Simulation summary

Crystal	Symmetry	System	Method	Result	lab value
Al4CoLa	Pmma	-	r²SCAN	volume per atom 18 Å³/atom	volume = 18.40 Å³/atom (diffraction)
Li3RhAl4	I4/mmm	(114) surface	r²SCAN	work function 3.5 eV	-